cesium potassium mercury arsenide (Cs2K2HgAs2) (#166) by DFT (r2SCAN) → r2SCAN gap without the coupling 1.01 eV
lanthanum gold germanide (La4AuGe3) (#25) by DFT (r2SCAN) → net spin moment (with spin-orbit coupling) 0.55 μB per formula unit
Zr5C3N2 (#166) by DFT (r2SCAN) → states at the Fermi level per eV per atom of its element (Zr 4d) 0.29, states at the Fermi level per eV per atom of its element (C 2p) 0.10, states at the Fermi level per eV per atom of its element (N 2p) 0.11
Zr3Ir2AuAl3 (P-62m) by DFT (r2SCAN) → bulk modulus 165 GPa
thallium plutonium vanadium sulfide (Tl3Pu2VS6) (#12) by hybrid DFT (HSE06) → theoretical band gap 1.2 eV
indium molybdenum selenide (InMo3Se3) (#176) by DFT (r2SCAN) → elastic constant (C11) 39.8 GPa, elastic constant (C12) 20.9 GPa, elastic constant (C13) 20.9 GPa, elastic constant (C33) 242 GPa, elastic constant (C44) 17.6 GPa
Sr5Ca3Mn3Ti5O24 (#1) by r2SCAN+U → hole mass (at 2° from the normal to the bc plane) 1.7 m_e, hole mass (at 2° from b) 2.5 m_e, hole mass (along c) 5.0 m_e
rubidium copper scandium telluride (RbCuScTe3) (#63) by r2SCAN+rVV10 → nearest neighbours (Cu–Te) 2.57 Å, nearest neighbours (Sc–Te) 2.91 Å, nearest neighbours (Rb–Te) 3.64 Å
potassium rhodium oxide (K4RhO4) (#12) by r2SCAN shifted to the HSE06 gap → theoretical onset above band gap 0.30 eV, onset of direct absorption at 10 per μm 3.35 eV, direct absorption at 589 nm 0.00 per μm, efficiency of an ideal solar cell 0.5 μm thick by direct absorption 7.3 %
MnFeCo14 intermetallic (#65) by DFT (r2SCAN) → nearest neighbours (Co–Co) 2.41 Å, nearest neighbours (Fe–Co) 2.44 Å, nearest neighbours (Mn–Co) 2.44 Å
lanthanum yttrium platinum germanide (La2YPt3Ge4) (#115) by DFT (r2SCAN) → plasma frequency 3.38 eV, rms Fermi velocity 5.03 ×10⁵ m/s, resistivity times mean free path 23.6 ×10⁻¹⁶ Ω m², lowest plasma frequency 1.52 eV, highest plasma frequency 3.99 eV, resistivity times mean free path along best axis 17.3 ×10⁻¹⁶ Ω m²
NiRuGaAl intermetallic (#216) by DFT (r2SCAN) → electrons per atom (filled shells, Ga 4p) 2.2, band centre from the Fermi level (filled shells, Ga 4p) -4.79 eV, electrons per atom (filled shells, Al 3p) 2.1, band centre from the Fermi level (filled shells, Al 3p) -4.80 eV
Pt5Cu6Ag intermetallic (#65) by DFT (r2SCAN) → mean interband ε2 from 800 to 2500 nm 34
NaBi(SeO4)2 (#12) by DFT (r2SCAN) → gap slope with pressure 70.1 meV/GPa, theoretical gap slope with log volume -1.62 eV, theoretical least direct gap slope with log volume -2.01 eV, hydrostatic bulk modulus 23.1 GPa
PbSn(PO4)2 (#14) by DFT (r2SCAN) → bulk over shear modulus 1.49, longitudinal sound speed 4.69 km/s, transverse sound speed 2.79 km/s, mean sound speed 3.09 km/s, Debye temperature 389 K, minimum lattice thermal conductivity 1.0 W/(m K)
ThBe13 intermetallic (#226) by DFT (r2SCAN) → volume 10 Å³ per atom [measured: volume = 10.03 Å³/atom (diffraction)]
ThVO4Cl (#12) by DFT (r2SCAN) → field gradient Vzz (Th) 9.07 ×10²¹ V/m², field gradient's asymmetry (Th) 0.82, quadrupole coupling size (Th) 682 MHz, highest NQR line (Th) 186 MHz, field gradient Vzz (V) 5.30 ×10²¹ V/m², field gradient's asymmetry (V) 0.14
KNdPdO3 (C2/m) by DFT (r2SCAN) → electron density of states mass 2.6 m_e, effective density of conduction states at 300 K 1.1e+20 per cm³, distance to the next conduction band 0.10 eV, hole mass 3.0 m_e, hole density of states mass 8.8 m_e, effective density of valence states at 300 K 6.5e+20 per cm³
Zr8Rh3Cu intermetallic (#123) by DFT (r2SCAN) (remark: metallic, and in good metals electrons carry most of the heat) → bulk over shear modulus 2.56, longitudinal sound speed 5.06 km/s, transverse sound speed 2.56 km/s, mean sound speed 2.87 km/s, Debye temperature 319 K, minimum lattice thermal conductivity 0.79 W/(m K)
C13H11N3O2Os (#2) by r2SCAN+rVV10 → energy above hull 217 meV/atom, cohesive energy 5.28 eV/atom, density 2.43 g/cm³, formation energy with spin-orbit coupling -0.121 eV/atom
Sc3Cu2Ga intermetallic (#164) by DFT (r2SCAN) → resistivity times mean free path along worst axis 14.8 ×10⁻¹⁶ Ω m²
NpMn2 (Fd-3m), 237Np Mössbauer spectrum by DFT (r2SCAN) → isomer shift against NpAl2 (Np) -23 mm/s, quadrupole coupling (Np) 0.00 mm/s
C8H19AlCl2N2 (#4) by r2SCAN+rVV10 → elastic constant (C11) 23.3 GPa, elastic constant (C12) 4.8 GPa, elastic constant (C13) 3.6 GPa, elastic constant (C22) 13.6 GPa, elastic constant (C23) 8.1 GPa, elastic constant (C33) 13.7 GPa
potassium molybdenum chloride (K2MoCl6) (#12) by r2SCAN+U+rVV10 shifted to the HSE06 gap → refractive index at long wavelengths 1.94, electronic permittivity 3.77, refractive index at 589 nm 2.07, birefringence at long wavelengths 0.070, birefringence at 589 nm 0.152, onset of direct absorption at 1 per μm 1.67 eV